Simulation summary

* PbSiSb2 in R3m, 2 GPa: PBE+SOC average DOS within approximately ±0.2 eV of the Fermi level 0.398 states/eV per atom
* HZO (HfZrO4) in Pc, -1% (001) biaxial strain: DFT (PBEsol) V/N 10.9 Å^3/atom
* hexagonal LaCl3 in P63/m, -0.8% biaxial strain in the (0001) plane: DFT (PBEsol) lattice strain Δd/d_0 of the (0001) planes 0.676 %
* orthorhombic strontium stannate in Pnma: PBE+D3(BJ) (remark: doubtful: it includes the strain energy of another functional's geometry) energy relative to the Pm-3m phase -57.48 meV/atom
* Hg2P3Cl in C2/c: DFT (PBEsol) V/N 21.6 Å^3/atom
* MnBiSbTe4, nanosheet, biaxial in-plane strain ε = +1.2%: HSE06 hybrid DFT total magnetic moment per atom 0.71 μ_B/atom
* 10H-silicon carbide in P3m1, under uniaxial strain of -3.6% in the [0001] direction: GFN1-xTB (tight binding) energy difference ΔE with respect to the unstrained lattice 20.28 meV/atom, uniaxial stress σ (positive in tension) -16.07 GPa
* In3AlPAs3 in R3m, +1.5% biaxial strain in the (0001) plane: DFT-LDA energy difference ΔE with respect to the unstrained lattice 4.704 meV/atom, half-trace of the in-plane stress tensor (compression negative) 1.954 GPa
* CuGeSSe in Pmn21: rev-vdW-DF2 crystal density 4.827 g/cm^3, avg. NN distance r_NN 2.327 Å, unit-cell parameter a 3.821 Å, unit cell dimension b 9.579 Å, cell parameter along the c axis 4.647 Å, average distance from the Cu site to its 3 nearest neighbors 2.236 Å
* PtCu2 in P-3m1: DFT-LDA (remark: doubtful: it includes the strain energy of another functional's geometry) enthalpy of formation -0.08 eV per atom
* Al2SeS, nanosheet: DFT (PBE) lowest zone-center optical phonon frequency (negative if imaginary) 71.98 1/cm
* GaSBr in Pmmn: rev-vdW-DF2 (remark: doubtful) electron effective mass 0.64 m_0
* NiCu in Pmmn: MACE-MPA-0 (machine-learned potential) V/N 11.3 Å^3/atom
* YAlN2 in P4/mmm: DFT (PBE) compression modulus 173 GPa
* Pt2NiCuAl4 in Amm2, +4.5% [001]/[010] shear strain: DFT (PBE) avg. NN distance r_NN 2.554 Å, minimum first-shell distance around Pt 2.587 Å, longest center-to-vertex distance in the Pt coordination polyhedron 3.087 Å
* InAl3As4 in Pm: DFT (PBE) V/N 24.9 Å^3/atom
* NiSi in Pmmn, at 12 GPa: MACE-MPA-0 (machine-learned potential) (remark: doubtful: it relaxed to a cell whose proportions differ from the given one's by over 8%; without LO-TO splitting) highest Γ-point phonon frequency 381 1/cm [lab value: NiSi (Pnma): highest zone-centre phonon 398 cm⁻¹ (film, Raman scattering at room temperature)]
* PbZrO3 in Amm2, +0.8% biaxial strain in the (001) plane: DFT (PBEsol) electron effective mass 0.34 m_0
* Cd4Hg2S3Se3 in P3m1: DFT (PBEsol) crystal density 6.154 g/cm^3, avg. NN distance r_NN 2.564 Å, unit-cell parameter a 4.224 Å, cell parameter along the c axis 20.68 Å, average distance from the Hg site to its 4 nearest neighbors 2.614 Å
* GeSiCSn in Cm: r2SCAN meta-GGA unit-cell parameter a 13.49 Å, unit cell dimension b 3.124 Å, cell parameter along the c axis 7.163 Å, crystal density 5.239 g/cm^3, avg. NN distance r_NN 2.089 Å, β angle of the conventional unit cell 103.7 deg
* Ga2AlAs3 in P3m1: PET-MAD-S 1.6 (machine-learned potential) V/N 22.8 Å^3/atom
* Mn4FeNiB4 in C2/m, on the lattice of W4FeNiB4: revPBE calculated band-gap energy 0.00 eV
* Ni2TlAl in P4/mmm: DFT (PBE) average DOS within approximately ±0.2 eV of the Fermi level 0.479 states/eV per atom, average band velocity magnitude at E_F 6.479 10⁵ m/s
* Sr2Hf2Pb2Bi in Cc, +1.5% [001]/[010] shear strain: rev-vdW-DF2 average DOS within approximately ±0.4 eV of the Fermi level 0.722 states/eV per atom
* InGa3Se4 in P3m1: r2SCAN+rVV10 electron effective mass 0.13 m_0
* Ba2TiMoO6 in Fm-3m, constrained to the Pb2TiMoO6 lattice: DFT-LDA calculated band-gap energy 0.00 eV
* CuZr in Pm-3m, -1.5% biaxial strain in the (111) plane: PET-OMat-S (machine-learned potential) energy difference ΔE with respect to the unstrained lattice 4.441 meV/atom, half-trace of the in-plane stress tensor (compression negative) -2.706 GPa
* LiLaHfZrO6 in I-4: SevenNet-l3i5 (machine-learned potential) V/N 13.6 Å^3/atom
* GeBiSbSe4 in I-4m2: PET-OMat-S (machine-learned potential) enthalpy of formation -0.18 eV per atom
* HfZrTi2Si4 in Pm, under uniaxial strain of +3% in the [010] direction: DFT (PBEsol) energy difference ΔE with respect to the unstrained lattice 8.579 meV/atom, uniaxial stress σ (positive in tension) 5.933 GPa
* La2NiGaSb4 in P-4m2: DFT (PBE) V/N 25.6 Å^3/atom
* thallium bismuth selenide (TlBiSe2) in R-3m: DFT (PBE) crystal density 7.703 g/cm^3, avg. NN distance r_NN 3.068 Å, unit-cell parameter a 4.316 Å, cell parameter along the c axis 22.91 Å, average distance from the Tl site to its 6 nearest neighbors 3.301 Å [lab value: a = 4.24, c = 22.33 Å (rhombohedral, hexagonal axes)]